Simulation summary

With DFT-PBE, we obtain for Hf2 K1 La1 Se6 (space group P4/mmm, no. 123) a mean atomic volume of 28.2 Å³/atom.
Calculations on CuPt-ordered Ga0.5Al0.5As (space group R3m, no. 160) with r2SCAN+rVV10 yield a mean atomic volume of 22.7 Å³/atom.
With optB88-vdW, we obtain for ordered Hf0.5Ti0.5S2 (space group P-3m1, no. 164) (uniaxially strained by +2.4% along [0001]) a mean atomic volume of 21.3 Å³/atom.
With DFT-PBEsol, we obtain for Mo1 O12 Te3 (space group Pmm2, no. 25) a mean atomic volume of 13.7 Å³/atom.
With GFN1-xTB (tight binding), we obtain for ordered GaP0.8As0.2 (space group I-4m2, no. 119) a mean atomic volume of 22.8 Å³/atom.
Calculations on Ni1 W1 (space group Pmm2, no. 25) ((001) plane strained biaxially by -1.5%) with PET-OMat-S (machine-learned potential) yield a mean atomic volume of 13.3 Å³/atom.
With DFT-r2SCAN, we obtain for Lu1 O8 Ta2 Y1 (space group C2, no. 5) ((001) plane strained biaxially by -1.2%) a mean atomic volume of 11.9 Å³/atom.
Calculations on Au1 Li2 Sn1 (space group F-43m, no. 216) with DFT-PBEsol yield a mean atomic volume of 16.7 Å³/atom. As measured, it has a volume of 16.68 Å³/atom (diffraction).
Calculations on Sn2Ge3Si7 (space group Cm) (+1.5% uniaxial strain along [001]) with DFT-PBEsol yield a mean atomic volume of 22.8 Å³/atom.
Calculations on Mo1 S2 Se2 W1 (space group P-6m2, no. 187) ((0001) plane strained biaxially by +1.5%) with DFT (LDA) yield a mean atomic volume of 18.6 Å³/atom.
With DFT (LDA), we obtain for hcp La (space group P63/mmc) (-2.4% uniaxial strain along [11-20]) a mean atomic volume of 34.9 Å³/atom. When unstrained La (Fm-3m) is measured, the volume is 37.13 Å³/atom (diffraction).
Calculations on NbNiSi (space group F-43m) (at 6 GPa) with PET-OMAD-S (machine-learned potential) yield a mean atomic volume of 14.3 Å³/atom.
Calculations on La1 Nb1 O4 (space group Pmc21, no. 26) with MACE-MPA-0 (machine-learned potential) yield a mean atomic volume of 14.3 Å³/atom. Experiment gives La1 Nb1 O4 (C2/c) a volume of 13.95 Å³/atom (diffraction).
With GFN1-xTB (tight binding), we obtain for Mo3 Re1 S8 (space group Imm2, no. 44) (remark: doubtful: it relaxed to a cell whose proportions differ from the given one's by over 8%) a mean atomic volume of 17.7 Å³/atom.
With DFT-PBE, we obtain for YAlTaNbO8 (space group P2) a mean atomic volume of 11.8 Å³/atom.
With MACE-MPA-0 (machine-learned potential), we obtain for Ge1 Pb1 (space group I-4m2, no. 119) a mean atomic volume of 26.2 Å³/atom.
Calculations on ScAlO3 (space group Cm) (-0.75% biaxial strain in the (100) plane) with rigid-ion Morse (force field) yield a mean atomic volume of 11.1 Å³/atom. As measured, unstrained ScAlO3 (Pnma) has a volume of 9.30 Å³/atom (283 K, diffraction).
Calculations on Ge1 Sb4 Se8 Sn1 (space group Cm, no. 8) ((010) plane strained biaxially by +3%) with DFT-r2SCAN yield a mean atomic volume of 31.1 Å³/atom.
With SevenNet-0 (machine-learned potential), we obtain for Sm2TiAlO6 (space group R-3) a mean atomic volume of 11.4 Å³/atom.
Calculations on Al1 Ga2 P3 (space group I-4m2, no. 119) ((001) plane strained biaxially by -2.4%) with GFN1-xTB (tight binding) yield a mean atomic volume of 21.6 Å³/atom.
With DFT-r2SCAN, we obtain for 2H-GaSb (at 2 GPa) a mean atomic volume of 27.8 Å³/atom.
Calculations on Cd1 Hg2 Mg3 Te6 (space group Pm, no. 6) with DFT-PBE yield a mean atomic volume of 35.5 Å³/atom.
With DFT (LDA), we obtain for Bi1 F1 O1 (space group Pbcm, no. 57) a mean atomic volume of 14.2 Å³/atom. Experiment gives Bi1 F1 O1 (P4/nmm) a volume of 14.57 Å³/atom (diffraction).
With SevenNet-0 (machine-learned potential), we obtain for Hf3 N5 V2 (space group R-3m, no. 166) ((0001) plane strained biaxially by +2%) a mean atomic volume of 10.8 Å³/atom.